Simulation summary

compound; space group; system; functional; result; expt.
BaGaAlS4; P4/nbm; -; DD-r2SCANH; theoretical minimum direct band gap 5.040 eV; -
BaSrCd2O2S2; P3m1; -; LC-ωPBE; theoretical minimum direct band gap 8.021 eV; -
ordered Ge0.75Si0.25; Pmma; biaxially strained by -1.5% in the (010) plane; rVV10; theoretical minimum direct band gap 0.235 eV; -
Li5NCl2; R-3m; -; LC-ωPBE; theoretical minimum direct band gap 8.684 eV; -
sodium silver titanium sulfide NaAg3TiS4; P-43m; -; hybrid DFT (HSE06); theoretical minimum direct band gap 2.902 eV; -
Rb3TeH; Pm-3m; -; DFT (PBEsol); theoretical minimum direct band gap 2.642 eV; -
Ca6GeO8; Fm-3m; -; hybrid DFT (HSE06); theoretical minimum direct band gap 4.367 eV; -
Li3AsSe3S; Cm; constrained to the Li3SbSe3S lattice; evGW@r2SCAN; theoretical minimum direct band gap 3.709 eV; -
ordered Ba0.25Ca0.75Se; P63/mmc; -; DFT (r2SCAN); theoretical minimum direct band gap 3.070 eV; -
Cs6OS2; P-3m1; -; r2SCAN+D3(BJ); theoretical minimum direct band gap 2.669 eV; -
Al3As2Bi; P3m1; -; r2SCAN0; theoretical minimum direct band gap 1.530 eV; -
SiSe2; Ibam; at 6 GPa; r2SCAN+D3(BJ); theoretical minimum direct band gap 2.025 eV; -
PtSn2S4Se2; P3m1; constrained to the Ti2PtS4Se2 lattice; DFT-LDA; theoretical minimum direct band gap 1.063 eV; -
Ga2CuAgS2Te2; C2; constrained to the AgCuIn2S2Te2 lattice; hybrid DFT (HSE06); theoretical minimum direct band gap 0.974 eV; -
sodium gallium aluminum oxide Na2GaAlO4; I-4; -; r2SCAN+D3(BJ); theoretical minimum direct band gap 4.397 eV; -
Sn2Be2P3As; C2; biaxially strained by -2.4% in the (001) plane; DFT-LDA; theoretical minimum direct band gap 0.809 eV; -
strontium actinium aluminum oxide SrAcAlO4; I4mm; -; HLE16; theoretical minimum direct band gap 4.728 eV; -
thortveitite-type scandium disilicate; -; pressure: 12 GPa; DD-RSH-CAM; theoretical minimum direct band gap 8.885 eV; -
thallium indium iodide Tl3In2I5; C2/m; -; DFT (PBEsol); theoretical minimum direct band gap 1.288 eV; -
lithium barium strontium antimonide Li2BaSrSb2; P-3m1; -; PBE0; theoretical minimum direct band gap 2.206 eV; -
monoclinic H2CdO2; -; biaxially strained by +2% in the (001) plane; evGW@r2SCAN; theoretical minimum direct band gap 4.657 eV; -
B4 magnesium selenide; -; +3.6% biaxial strain parallel to (11-20), zero out-of-plane strain; DD-r2SCANH; theoretical minimum direct band gap 4.096 eV; unstrained MgSe (zinc blende, F-43m): band gap = 4.05 eV (300 K)
zinc hafnium nitride ZnHfN2; P3m1; pressure: 10 GPa; B1WC; theoretical minimum direct band gap 4.033 eV; -
magnesium cadmium mercury sulfide MgCd2HgS4; Pm; -; RS-DDH; theoretical minimum direct band gap 2.393 eV; -
Pb3S2Se; Immm; -; PBE0-1/3; theoretical minimum direct band gap 1.467 eV; -
Pb2ZrTiO6 (PZT 50/50); Cm; biaxially strained by -3% in the (010) plane; HISS; "theoretical minimum direct band gap 3.943 eV; strain energy per atom 20.77 meV/atom; direction-averaged in-plane stress σip (positive for tension) -8.590 GPa"; -
lead zinc sulfide Pb3Zn2S5; R3m; -; HISS+SOC; theoretical minimum direct band gap 1.720 eV; -
BN (boron nitride); F-43m; uniaxial [001] strain of +3.6%, laterally clamped; non-SCC DFTB (tight binding); theoretical minimum direct band gap 8.403 eV; BN (hexagonal (layered), P63/mmc): smallest direct gap = 6.42 eV (film, 300 K, photocurrent excitation spectroscopy)
Ba4P2IBr; P2/m; -; LC-ωPBE; theoretical minimum direct band gap 6.417 eV; -
sodium barium phosphide Na2BaP2; I4/mmm; -; MN15; theoretical minimum direct band gap 2.184 eV; -
ScWN3; Ama2; on the lattice of YWN3; DFT-LDA; theoretical minimum direct band gap 1.027 eV; -
Sn2Ca4SeS7; Pm; -; DFT (PBEsol); theoretical minimum direct band gap 0.663 eV; -